At the DFT (PBEsol) level, AgCu2Al3O6 in #12 (-0.5% equibiaxial strain in (001)) shows an a-axis length of 14.15 Å, a lattice parameter b of 2.847 Å, a c lattice constant of 6.699 Å, a crystal density of 5.583 g/cm³, an average nearest-neighbor distance of 1.887 Å and a shortest bond length from Al to its first coordination sphere of 1.866 Å.

At the DFT-LDA level, Ti4CdSnC2 in #187 shows an a-axis length of 3.077 Å, a c lattice constant of 13.77 Å, a crystal density of 6.565 g/cm³, an average nearest-neighbor distance of 2.302 Å, a shortest bond length from Sn to its first coordination sphere of 2.901 Å and a largest Sn–ligand distance in the first coordination shell of 3.077 Å.

According to DFT (PBEsol), In7NP3As3 in Imm2 (-0.75% biaxial strain in the (001) plane) has an a-axis length of 4.113 Å, a lattice parameter b of 4.116 Å, a c lattice constant of 40.81 Å, a crystal density of 5.459 g/cm³, an average nearest-neighbor distance of 2.499 Å and a shortest bond length from As to its first coordination sphere of 2.592 Å.

At the DFT (PBEsol) level, Si3CGe2 in #44 (+1.5% equibiaxial strain in (001)) shows an a-axis length of 3.653 Å, a lattice parameter b of 11.10 Å, a c lattice constant of 5.099 Å, a crystal density of 3.878 g/cm³, an average nearest-neighbor distance of 2.087 Å and a shortest bond length from C to its first coordination sphere of 1.910 Å.

At the DFT (PBE) level, InAlPSb in R3m shows an a-axis length of 4.262 Å, a c lattice constant of 21.33 Å, a crystal density of 4.372 g/cm³ and an average nearest-neighbor distance of 2.583 Å.

At the DFT (PBE) level, ordered Ga0.5Al0.5N in #141 (external pressure of 9 GPa) shows an a-axis length of 4.122 Å, a c lattice constant of 8.270 Å, a crystal density of 5.896 g/cm³, an average nearest-neighbor distance of 2.025 Å and an average nearest-neighbor distance at the 6-coordinate Ga site of 2.082 Å.

At the DFT (PBEsol) level, HfZrN2 in P3m1 (at 6 GPa) shows an a-axis length of 3.119 Å, a c lattice constant of 21.51 Å, a crystal density of 10.91 g/cm³, an average nearest-neighbor distance of 2.241 Å, a shortest bond length from Hf to its first coordination sphere of 2.229 Å and a largest Hf–ligand distance in the first coordination shell of 2.245 Å.

According to r2SCAN meta-GGA, Zr4Al3C6 in #194 (-1.5% uniaxial deformation along [0001]) has an a-axis length of 3.357 Å, a c lattice constant of 32.55 Å, a crystal density of 5.415 g/cm³, an average nearest-neighbor distance of 2.162 Å, a shortest bond length from C to its first coordination sphere of 1.938 Å and a largest C–ligand distance in the first coordination shell of 2.393 Å.

According to r2SCAN meta-GGA, V2GeO4F2 in #62 has an a-axis length of 9.423 Å, a lattice parameter b of 8.706 Å, a c lattice constant of 4.952 Å, a crystal density of 4.521 g/cm³ and an average nearest-neighbor distance of 1.842 Å. In experiments on it, a = 9.336, b = 8.898, c = 4.912 Å (diffraction, on the paper's own axes).

According to DFT (PBE), Ni3InSn in #62 has an a-axis length of 7.114 Å, a lattice parameter b of 5.250 Å and a c lattice constant of 8.192 Å.

At the DFT (PBEsol) level, stishovite (SiO2) in #136 (external pressure of 2.5 GPa) shows an a-axis length of 4.180 Å, a c lattice constant of 2.679 Å, a crystal density of 4.264 g/cm³, an average nearest-neighbor distance of 1.765 Å and an average nearest-neighbor distance at the 6-coordinate Si site of 1.779 Å. Measurements on SiO2 (stishovite, P42/mnm) find a = 4.173, c = 2.672 Å (quenched from high pressure, X-ray diffraction). Measurements on SiO2 (stishovite, P42/mnm) at ambient pressure find a density of 4.28 g/cm³ (calculated from X-ray cell).

According to DFT (PBEsol), ordered In0.5Al0.5N in #156 (-1% equibiaxial strain in (0001)) has an a-axis length of 3.274 Å, a c lattice constant of 5.480 Å, a crystal density of 5.543 g/cm³, an average nearest-neighbor distance of 1.946 Å, a shortest bond length from Al to its first coordination sphere of 1.863 Å and a largest Al–ligand distance in the first coordination shell of 1.971 Å.